DFT results

When Co3 Ni1 Pt4 (I4/mmm, tetragonal) is calculated with DFT (PBEsol), the average volume per atom is 12.9 Å³/atom.
When Co2 Fe2 Ge1 Si1 (Pmn21, orthorhombic) is calculated with PET-OMat-S (machine-learned potential), the average volume per atom is 11.4 Å³/atom.
We ran MACE-MPA-0 (machine-learned potential) on Cu2 La1 O4 (I41/a, tetragonal) and found that its average volume per atom is 12.3 Å³/atom.
When MgZnPb4Sn4Te10 (Pm) is calculated with PET-OMAD-S (machine-learned potential), the average volume per atom is 30.5 Å³/atom.
We ran SevenNet-0 (machine-learned potential) on Ir2 Se6 V1 (C2/m, monoclinic) and found that its average volume per atom is 19.7 Å³/atom.
We ran r2SCAN meta-GGA on As4 Co3 P4 Rh1 (P1, triclinic) and found that its average volume per atom is 14.7 Å³/atom.
We ran r2SCAN+D3(BJ) on F8 Mg1 Sb2 (C2/m, monoclinic) and found that its average volume per atom is 14.1 Å³/atom.
When B2 Mo0.5W0.5 (Pm-3m, cubic) is calculated with DFT (PBEsol), the average volume per atom is 15.5 Å³/atom.
We ran HSE06+D3 on Ca1 Cl1 S1 (C2/m, monoclinic) and found that its average volume per atom is 23.5 Å³/atom.
When Ge3 S1 Sn2 Te4 (Cm, monoclinic) is calculated with optB86b-vdW, the average volume per atom is 28.0 Å³/atom.
When Ba2SrSnO (P4/mmm) is calculated with HSE06 hybrid DFT, the average volume per atom is 30.9 Å³/atom.
When Ag1 Au4 Ga1 (P2/m, monoclinic) is calculated with r2SCAN meta-GGA, the average volume per atom is 17.2 Å³/atom.
When Al1 Co2 Nb2 (C2/m, monoclinic) is calculated with HSE06 hybrid DFT, the average volume per atom is 14.1 Å³/atom.
We ran DFT (PBEsol) on Ba1 O8 Ru1 V2 (P-3m1, trigonal) and found that its average volume per atom is 15.4 Å³/atom.
When Br1 K1 O3 (R3m) is measured, the volume is 16.95 Å³/atom (diffraction). When Br1 K1 O3 (R3m, rhombohedral) is calculated with PET-MAD-S 1.6+D3(BJ) (machine-learned potential), the average volume per atom is 16.6 Å³/atom.
When Ca4MgTe5 (R-3m) is calculated with r2SCAN meta-GGA, the average volume per atom is 31.3 Å³/atom.